Simulation summary

- ScGa2AlO6 (Cm, monoclinic): DFT (LDA) calculated VBM–CBM gap 2.63 eV
- 1T-hafnium(IV) selenide, ε_biax = +3% in the (0001) plane, all other strains zero: GW (G0W0@PBEsol) calculated VBM–CBM gap 1.11 eV [observed: unstrained HfSe2 (P-3m1): band gap = 1.13 eV]
- MnNi3 (P-6m2, hexagonal): DFT-PBEsol calculated VBM–CBM gap 0.00 eV [observed: MnNi3 (ordered fcc, Pm-3m): band gap = 0 eV (metallic, no gap)]
- wurtzite gallium mononitride: DFT-PBE calculated VBM–CBM gap 2.14 eV [observed: band gap = 3.5 eV (hexagonal, 0 K)]
- Ga2PSb (Ima2, orthorhombic): DFT-PBE calculated VBM–CBM gap 0.00 eV
- hafnium dioxide (P4_2/nmc, tetragonal), ε_biax = +1.5% in the (001) plane, all other strains zero: DFT-r2SCAN calculated VBM–CBM gap 4.61 eV [observed: unstrained HfO2 (phase not stated): band gap = 6.0 eV]
- zirconium disulphide, free-standing 2D crystal, lattice parameters set to ZrSe2 values: HSEsol calculated VBM–CBM gap 2.22 eV
- Ag2AuSn (P3m1, trigonal), ε_biax = +1.5% in the (0001) plane, all other strains zero: DFT-PBEsol calculated VBM–CBM gap 0.00 eV
- Sn2Al (I4/mmm): r2SCAN+rVV10 calculated VBM–CBM gap 0.00 eV
- Fe3NiB4 (Cm, monoclinic): DFT-PBEsol calculated VBM–CBM gap 0.00 eV
- ruthenium monosilicide (P-6m2, hexagonal): DFT-PBE calculated VBM–CBM gap 0.00 eV [observed: RuSi (P213): band gap = 0.31 eV (activated resistivity)]
- alpha-calcium difluoride, under 2.5 GPa: PBE0@PBE calculated VBM–CBM gap 10.51 eV [observed: CaF2 (Fm-3m) at ambient pressure: band gap = 12.0 eV (approximate value)]
- Ca3SnO (Pm-3m, cubic), lattice parameters set to Sr3SnO values: DFT-HSE06 calculated VBM–CBM gap 0.60 eV
- NaScSTe (R3m), R3m order with 33% unlike pairs: r2SCANh calculated VBM–CBM gap 1.42 eV
- Cd2SSe (R3m), +0.5% biaxial strain in the (0001) plane: vdW-DF calculated VBM–CBM gap 0.56 eV
- CdHgBr2I2 (P-4m2, tetragonal): GLLB-SC calculated VBM–CBM gap 2.23 eV